MgMnF6 (R-3) was studied in r2SCAN+U, where its bulk modulus equals 32 GPa.
Within r2SCAN+rVV10, γ-Ca₂SiO₄ (Pnma, no. 62) is found to have a bulk modulus of 102 GPa. As measured, Ca2SiO4 (P21/c) has a bulk modulus of 103 GPa (powder).
elpasolite ScNaCs₂F₆ was studied in r2SCAN, where its bulk modulus equals 41 GPa.
Within r2SCAN, In₂MgCu₂S₅ (C222₁, no. 20) is found to have a bulk modulus of 70 GPa.
Within r2SCAN, AlTiAu₂ (Fm3̄m, no. 225) is found to have a bulk modulus of 156 GPa.
PbTiB₂O₆ (R3̄, no. 148) was studied in r2SCAN+rVV10, where its bulk modulus equals 128 GPa.
Within r2SCAN, Ni₃MgGe₂ (P6₃/mmc, no. 194) is found to have a bulk modulus of 124 GPa.
SnTl₂As₂Se₆ (P3̄, no. 147) was studied in r2SCAN+rVV10, where its bulk modulus equals 33 GPa.
Within r2SCAN+rVV10, In₂AgAsTe₂ (I4̄m2, no. 119) is found to have a bulk modulus of 49 GPa.
MgCaO₂ (Pmmn, no. 59) was studied in r2SCAN, where its bulk modulus equals 136 GPa.
Within r2SCAN+U, LiNbO3-type InFeO₃ (R3c, no. 161) is found to have a bulk modulus of 186 GPa.
Ta₂Bi₄O₁₁ (P1̄, no. 2) was studied in r2SCAN, where its bulk modulus equals 88 GPa.
Within r2SCAN, HfV2Ga4 (I4/mmm) is found to have a bulk modulus of 129 GPa.
CoZn₃Ca₈Si₈O₂₈ (P4̄, no. 81) was studied in r2SCAN+U, where its bulk modulus equals 99 GPa.
AuInTe2 (I-42d) was studied in r2SCAN+rVV10, where its bulk modulus equals 52 GPa.
A-type Y₂O₃ (P3̄m1, no. 164) was studied in r2SCAN, where its bulk modulus equals 151 GPa. When Y2O3 (C-type cubic bixbyite, Ia-3) is measured, the bulk modulus is 147 GPa (powder, high-pressure XRD).